DFT results

HISS predicts that As1 Ga2 In2 P3 (No. 160) has a theoretical band gap E_g of 1.54 eV.
DFT-LDA gives As1 Li6 Sb1 (No. 123) a theoretical band gap E_g of 0.82 eV.
r²SCAN predicts that Ge1 Sb4 Si1 Zn2 (No. 82) has a theoretical band gap E_g of 0.38 eV.
GFN1-xTB (tight binding) predicts that 3R-NbSe₂ (-1.5% uniaxial strain along [11-20], other dimensions held) (remark: doubtful: it relaxed to a cell whose proportions differ from the given one's by over 8%) has a theoretical band gap E_g of 0.00 eV. Experiment gives unstrained NbSe2 (trigonal prismatic polymorph) a band gap of 0 eV (a metal, no gap).
HSE predicts that As1 Bi1 Mg2 Rb2 (No. 99) has a theoretical band gap E_g of 1.10 eV.
GW (G₀W₀@PBEsol) predicts that Al5 As3 In2 Sb4 (No. 160) (at 1 GPa) has a theoretical band gap E_g of 1.14 eV.
HSE predicts that Al2 Nb1 Ru4 Ti1 (No. 25) has a theoretical band gap E_g of 0.00 eV.
HISS predicts that Ca3 O4 V1 (No. 13) has a theoretical band gap E_g of 4.28 eV.
DD-r2SCANH predicts that Hg1 Li2 Se1 Sn1 Te3 (No. 8) (+0.8% uniaxial strain along [010]) has a theoretical band gap E_g of 1.42 eV.
SCAN predicts that ScBiSe (P4/nmm) has a theoretical band gap E_g of 0.00 eV.
LC-ωPBE predicts that Cu1 O3 Si1 (No. 51) (-3% uniaxial strain along [010]) (remark: not the ground state) has a theoretical band gap E_g of 8.93 eV. In the lab, unstrained Cu1 O3 Si1 (dehydrated dioptase, R-3) shows a band gap of 3.52 eV (powder, 300 K, UV-VIS reflectance).
GGA-PBEsol predicts that Cd5Hg3S8 (P3m1) has a theoretical band gap E_g of 0.25 eV.
DD-r2SCANH gives 10H-SiC (No. 156) (+1% biaxial strain in the (10-10) plane) a theoretical band gap E_g of 3.11 eV. Measurements on unstrained SiC (hexagonal, P63mc) find a band gap of 3.0 eV (300 K).
BEEF-vdW predicts that Mn2 O1 Se1 (No. 43) has a theoretical band gap E_g of 1.27 eV.
vdW-DF2 predicts that Cs1 O2 Sc1 (No. 166) has a theoretical band gap E_g of 2.38 eV.
B1WC predicts that In3Al3P2Sb4 (P3m1) has a theoretical band gap E_g of 0.38 eV.
rSCAN gives Mo3Ta2NbC6 (P-3m1) a theoretical band gap E_g of 0.00 eV.
r²SCAN gives PdAl (P213) (+1.5% shear strain between [110] and [001]) a theoretical band gap E_g of 0.00 eV.
HSE gives S1 Sn3 Te2 (No. 8) a theoretical band gap E_g of 0.44 eV.
r²SCAN gives Cd3 Mg2 Se5 (No. 119) a theoretical band gap E_g of 1.79 eV.
DD-r2SCANH predicts that Sn2SeS3 (R-3m) has a theoretical band gap E_g of 1.87 eV.
HSE gives Cu3PS4 (Pmn21) a theoretical band gap E_g of 2.29 eV.
HSE predicts that Al5 As4 Sb1 (No. 160) has a theoretical band gap E_g of 1.23 eV.
HSE gives Al1 In1 N3 Sc1 (No. 156) (+2% biaxial strain in the (0001) plane, other dimensions held) a theoretical band gap E_g of 2.90 eV.